PET-OMat-S (machine-learned potential) predicts that YSc$_{4}$N$_{5}$ in I4/mmm, no. 139 has an elastic constant C44 of 146.9 GPa, a Poisson's ratio (Hill average) of 0.193, a longitudinal speed of sound in a polycrystal of 8.954 km/s, a transverse speed of sound in a polycrystal of 5.524 km/s and an elastic Debye temperature of 787.3 K.
DFT (LDA) predicts that NiAs-type NiTe in P63/mmc (-0.5% biaxial strain in the (0001) plane) (remark: without LO-TO splitting) has a top optical phonon of 212 cm-1.
DFT (LDA) gives H2CdO2 in Cm a volume of 9 Å³/atom. As measured, it has a volume of 9.85 Å³/atom (diffraction).
DFT-PBE gives WMoPt$_{3}$Al$_{7}$ in P312, no. 149 (-1.5% biaxial strain in the (11-20) plane) a density of states within about 0.4 eV of the Fermi level of 0.439 states/eV per atom, an energy relative to the unstrained cell of 5.800 meV/atom and a mean in-plane stress, positive in tension of -4.043 GPa.
DFT-PBEsol predicts that IrPt$_{7}$ in Cmmm, no. 65 (-1% biaxial strain in the (001) plane) has a longest distance from Pt to its first shell of neighbours of 2.786 Å and a strain normal to the (001) plane of 1.287 %.
PBE+D3(BJ) gives AuCu$_{3}$O$_{8}$ in Amm2, no. 38 (at 8 GPa) a density of states within about 0.4 eV of the Fermi level of 0.589 states/eV per atom.
PET-OMat-S (machine-learned potential) predicts that ZrPdSi$_{2}$ in Pmc2$_{1}$, no. 26 (remark: without LO-TO splitting) has a top optical phonon of 417 cm-1.
DFT-r2SCAN predicts that Nb$_{3}$WNi$_{4}$Si$_{4}$ in Pm, no. 6 has a density of states within about 0.4 eV of the Fermi level of 0.526 states/eV per atom.
DFT-r2SCAN predicts that zinc-blende InP in F-43m has a volume of 26 Å³/atom. Measurements on it find a volume of 25.41 Å³/atom (diffraction).
CHGNet 0.3.0 (machine-learned potential) predicts that a 2D form of TaS$_{2}$ (+2% biaxial strain in its plane) (remark: without LO-TO splitting) has a top optical phonon of 345 cm-1.
DFT-PBE gives SnGe2S3 in P3m1 a shear modulus (Hill average) of 21.94 GPa, a Young's modulus (Hill average) of 54.91 GPa, an elastic constant C11 of 92.31 GPa, an elastic constant C12 of 25.50 GPa and an elastic constant C13 of 24.53 GPa.
DFT (LDA) predicts that NbBi in I4$_{1}$md, no. 109 has an energy of formation of 0.3 eV/atom.
DFT-PBEsol gives Sn$_{6}$Pb$_{2}$SSe$_{5}$Te$_{2}$ in Pm, no. 6 an energy of formation of -0.4 eV/atom.
PET-OMat-S (machine-learned potential) gives Li$_{2}$IrWO$_{6}$ in R-3, no. 148 a shear modulus (Hill average) of 85.51 GPa, a Young's modulus (Hill average) of 216.3 GPa, an elastic constant C11 of 256.3 GPa, an elastic constant C12 of 67.90 GPa, an elastic constant C13 of 122.6 GPa and an elastic constant C33 of 248.7 GPa.
DFT-PBEsol gives TaNbSe$_{5}$ in Pmm2, no. 25 a volume of 31 Å³/atom.
MACE-MPA-0+D3(BJ) (machine-learned potential) predicts that t-Se (+2% uniaxial strain along [0001]) (remark: doubtful: it relaxed to a cell whose proportions differ from the given one's by over 8%) has an energy relative to the unstrained cell of 1.057 meV/atom and a uniaxial stress, positive in tension of 0.593 GPa.